First-principles data

GFN1-xTB (tight binding) predicts that V2Ti2HfN5 in #160 ((0001) biaxial strain, ε = +0.8%) has a strain energy per atom of 1.822 meV atom⁻¹ and an average in-plane stress (tensile positive) of 3.768 GPa. HSEsol gives Co4CdO5 in #119 a magnetization M of 1.20 μB per atom. PBEsol predicts that AuSbV2O7 in #5 ((001) biaxial strain, ε = +3%) has a computed direct band gap of 1.990 eV. MACE-MPA-0 (machine-learned potential) gives HfSi5C6 in Pm a lowest ω_opt(Γ) (< 0 if imaginary) of 67.35 1/cm. rev-vdW-DF2 gives Ti2FeAlO6 in Pmm2 a DOS within ~0.2 eV of EF of 0.543 states/eV per atom and a near-EF spin polarization of 15.87 %. LDA gives ZnK4As2 in #166 an electron band mass of 0.23 m₀. LDA predicts that Ge4S2TeSe in #6 (remark: doubtful) has an electron band mass of 0.25 m₀. PET-OMAD-S (machine-learned potential) predicts that ZrTi2N3 in I4/mmm has an average volume per atom of 10.3 Å^3/atom. PBEsol gives Ni6Pd in #71 ((010) biaxial strain, ε = +0.8%) a magnetization M of 0.60 μB per atom. vdW-DF-C09 gives H2CdO2 in P-3m1 an average volume per atom of 9.5 Å^3/atom. As measured, H2CdO2 (Cm) has a volume of 9.85 Å³/atom (diffraction). PBEsol predicts that Sn2Co3 in #166 has an average volume per atom of 14.7 Å^3/atom. PBEsol predicts that Sn4Cu in #68 has a DOS within ~0.2 eV of EF of 0.431 states/eV per atom, a shear modulus (VRH average) of 17.63 GPa, a VRH Young's modulus of 48.29 GPa, a Hill-averaged Poisson ratio of 0.369, a longitudinal wave velocity of the polycrystalline aggregate of 3.332 km s⁻¹ and a vt (polycrystal) of 1.517 km s⁻¹.